Simulation summary

With SevenNet-0+D3(BJ) (machine-learned potential), we obtain for CAsF₅N₂OSe₂ [P2₁/c] a lowest zone-center optical phonon frequency (negative if imaginary) of 28.17 cm-1. Calculations on Ag₃AuCa [I4mm] with MACE-MPA-0 (machine-learned potential) yield an arithmetic mean of the Voigt and Reuss shear moduli of 11.38 GPa, a polycrystalline Young's modulus (Hill) of 32.01 GPa, a stiffness matrix element C11 of 59.04 GPa, a stiffness matrix element C12 of 57.03 GPa, a stiffness matrix element C13 of 47.67 GPa and a stiffness matrix element C33 of 97.05 GPa. Calculations on CuPd₆Pt [P4/mmm] with PET-OMat-S (machine-learned potential) yield a stiffness matrix element C44 of 69.20 GPa, a Poisson's ratio (Voigt–Reuss–Hill average) of 0.379, a polycrystalline longitudinal elastic wave velocity v_l of 4.312 km/s, a transverse sound velocity v_t of the polycrystalline aggregate of 1.903 km/s and a θ_D^el of 259.8 K. Calculations on Sc2In3AlN6 [P3m1] with r2SCAN meta-GGA yield a m_e* of 0.52 mₑ. Calculations on In₃Au₃Ni₃Co [P3m1] with r2SCAN meta-GGA yield a D(E) averaged from about 0.2 eV below to about 0.2 eV above E_F of 0.570 states/eV per atom, a spin polarization P close to the Fermi level of -17.39 % and a largest single-site spin moment (m_max) of 1.565 Bohr magnetons. Calculations on CuLu₃O₆ [P1̄] with DFT (PBEsol) (remark: doubtful) yield a harmonic average of the effective mass of holes over crystal directions of 1.242 mₑ. Calculations on NiVGe [P6̄m2] with SCAN yield a D(E) averaged from about 0.2 eV below to about 0.2 eV above E_F of 1.004 states/eV per atom and a mean Fermi velocity ⟨v_F⟩ of 1.895 10⁵ m/s. With r2SCAN meta-GGA, we obtain for PdV₄ [Fmmm] (under 4 GPa) an a-axis length of 3.077 Å, a cell length b of 4.253 Å, a cell length c of 20.34 Å, a calculated density of 7.743 g/cm³, a mean NN distance of 2.509 Å and a shortest V–X distance (X in the first shell) of 2.480 Å. Calculations on NbMo4PtAl2 [Pm] with PET-OMAD-S (machine-learned potential) (remark: without LO-TO splitting) yield a highest Γ-point phonon frequency of 372 cm-1. With WC, we obtain for CoNi2Si3 [P4/mmm] a calculated E_g of 0.0 eV. Calculations on AlHg₂CuTe₄ [Pmn2₁] (uniaxial strain ε = -1% along [100]) with r2SCAN meta-GGA yield a median optical excitation energy of 3.522 eV, a strain energy per atom of 0.534 meV/atom and a uniaxial normal stress (compression negative) of -0.524 GPa. As measured, unstrained TaLaO4 (Cmc21) has a volume of 13.72 Å³/atom (diffraction). With DFT (PBEsol), we obtain for TaLaO₄ [Cmc2₁] (uniaxial strain ε = -3% along [100]) a mean atomic volume of 13 Å^3/atom. Calculations on MgCaRb₂Sb₂ [P4̄m2] with optB88-vdW yield a θ_D^el of 172.7 K. With DFT-LDA, we obtain for Pb3Cd2S5 [I4/mmm] (+1.5% biaxial strain in the (100) plane) (remark: doubtful: the gap is so narrow that the bands may be inverted) a m_e* of 0.23 mₑ. With r2SCAN meta-GGA, we obtain for AlCoMg₂ [P6₃/mmc] (at the lattice parameters of Mg₂PtAl) a K_0 of 58 GPa. With PET-OMat-S (machine-learned potential), we obtain for Pb₄CdSe₂Te₃ [C2/m] (under 1.5 GPa) a mean atomic volume of 31 Å^3/atom. With HSE12s, we obtain for Mn5Ga2Ge [I-4m2] (+1% biaxial strain in the (001) plane) (remark: not the ground state) a total magnetic moment per atom of 0.0 μB/atom. Calculations on AlSnAu₂Y [P4/nmm] with SevenNet-l3i5 (machine-learned potential) yield a formation energy of -0.6 eV/atom. With PET-OMat-S (machine-learned potential), we obtain for In₄AuAgLa₂ [Amm2] a lowest zone-center optical phonon frequency (negative if imaginary) of 52.47 cm-1. Calculations on ordered TiTe₁.₂₅S₀.₇₅ [Cm] (at the lattice parameters of Hf₄Te₅S₃) with r2SCAN+D3(BJ) yield a mean NN distance of 2.547 Å and an average distance from the Ti site to the atoms in its nearest-neighbour shell of 2.667 Å. With HSE06 hybrid DFT, we obtain for Cu₂AgScF₈ [I4̄] ((001)-plane biaxial strain: +3.6%, cell clamped out of plane) a mean NN distance of 2.000 Å, a shortest Sc–X distance (X in the first shell) of 2.130 Å and a distance from scandium to the furthest atom in its first coordination sphere of 2.286 Å. Calculations on Zr₂ZnFeO₆ [R3] with r2SCAN meta-GGA yield a formation energy of -2.8 eV/atom. Calculations on Nb₃B₄ [Immm] with DFT (PBEsol) yield a D(E) averaged from about 0.2 eV below to about 0.2 eV above E_F of 0.288 states/eV per atom. With r2SCAN meta-GGA, we obtain for SnLi₂P₂ [P3̄m1] (remark: doubtful: the gap is so narrow that the bands may be crossed or inverted) a calculated E_g of 0.0 eV.